Computed values

## GaN3ScY (Cm, no. 8), keeping the ScInGaN3 lattice
PBE0 results
calculated band gap: 4.17 eV

## Cd3ZnO4 (C2/m)
DFT-HSE06 results
calculated band gap: 1.02 eV
measured: Cd3ZnO4 (alloy, Fm-3m): optical gap 2.8 eV

## InO3P (R3m, no. 160), [11-20] axis strained uniaxially by -1.5%
HSE06@PBE results
calculated band gap: 1.97 eV

## InI (indium(I) iodide), two-dimensional crystal, +1.6% in-plane biaxial strain
HSEsol results
calculated band gap: 2.58 eV

## Ba2BiSbO6 (Fm-3m), +2.4% biaxial strain in the (001) plane
HSE06@PBE results
calculated band gap: 2.53 eV

## S4SnTi (I-4m2, no. 119)
DFT-PBEsol results
calculated band gap: 0.44 eV

## sillimanite (Al2O5Si)
HSE06@PBE results
calculated band gap: 7.08 eV
measured: band gap 9.1 eV (single crystal, XPS valence edge plus core-level electron energy loss onset)

## Al2O3 (alumina) (R-3, no. 148)
PBE0 results
calculated band gap: 8.50 eV
measured: Al2O3 (phase not stated): band gap 8.7 eV (approximate value)

## Cd2SnSe3 (P-3m1)
DFT-PBEsol results
calculated band gap: 0.00 eV

## AlGaO3 (R3c, no. 161), under uniaxial strain of +1% in the [1-100] direction, other dimensions fixed
DFT-HSE06 results
calculated band gap: 5.66 eV
measured: AlGaO3 (alloy, R-3c): band gap 6.45 eV (film, XPS energy-loss onset)

## Li2Be2GeS (P4mm)
GW (G₀W₀@LDA) results
calculated band gap: 0.95 eV

## AlB5N6 (Amm2), at 3 GPa
DFT (LDA) results
calculated band gap: 1.89 eV

## AsCl2GeK (P-6m2, no. 187)
DFT (LDA) results
calculated band gap: 0.00 eV

## AsCa3O8P (R3m, no. 160), under uniaxial strain of +3% in the [11-20] direction, other dimensions fixed
HSE06@PBE results
calculated band gap: 6.19 eV

## IrCoNiAl3 (P4mm)
DFT-PBEsol results
calculated band gap: 0.00 eV

## Au3K3Sb2 (R-3m, no. 166)
MS2 results
calculated band gap: 1.09 eV

## HfNbO8Ti2 (Pm, no. 6), applied [100]–[010] shear of +1.2%
RPBE results
calculated band gap: 0.00 eV

## ordered Mg0.5Zn0.5Ga2O4 (F-43m, no. 216), keeping the MgZnAl4O8 lattice
revPBE results
calculated band gap: 3.78 eV
measured: unstrained Mg0.5Zn0.5Ga2O4 (alloy, spinel, Fd-3m): optical gap 4.75 eV (single crystal, optical absorption)

## ordered In0.5Ga0.5Se0.75Te0.25 (Cm, no. 8), +1% biaxial strain parallel to (100)
PBE+D3(BJ) results
calculated band gap: 0.20 eV

## AlNO4 (I-4, no. 82)
AM05 results
calculated band gap: 5.74 eV

## Ag2Cu7NiPt2 (Pmm2, no. 25)
AM05 results
calculated band gap: 0.00 eV

## CoFeTe2 (Imm2, no. 44)
DFT-PBE results
calculated band gap: 0.00 eV

## ordered Si3.5Ge0.5C3 (Cm, no. 8)
r²SCAN+D3(BJ) results
calculated band gap: 0.00 eV

## zinc-blende gallium arsenide, applied [110]–[001] shear of +6.75%
GW (G₀W₀@PBE) results
calculated band gap: 0.27 eV
measured: unstrained GaAs (F-43m): band gap 1.43 eV (bulk)

## ordered CdS0.6Se0.4 (Cm, no. 8), +3% biaxial strain parallel to (001)
RPBE+D3 results
calculated band gap: 0.80 eV

## Cd3PbSe4 (R3m, no. 160)
DFT (LDA) results
calculated band gap: 0.80 eV

## Pd3PtSi8Ti4 (Pm, no. 6), applied [010]–[001] shear of +1.2%
DFT (LDA) results
calculated band gap: 0.00 eV

## C3Ge2Sn (Cc, no. 9), Cc ordering
HSE06@PBE results
calculated band gap: 2.21 eV

## HfTiN (Cmmm), -1% biaxial strain in the (100) plane
DFT-PBEsol results
calculated band gap: 0.00 eV

## ZnO (zinc oxide), two-dimensional crystal
PBE0@PBE results
calculated band gap: 3.19 eV

## ordered Hf0.25Ti0.75Si (P21/m, no. 11), P21/m configuration, 30% heteroatomic pairs
DFT-r2SCAN results
calculated band gap: 0.00 eV

## HfMnO6Sr2 (P4/mmm, no. 123), -2.4% biaxial strain parallel to (001)
RPBE results
remark: not the ground state
calculated band gap: 0.00 eV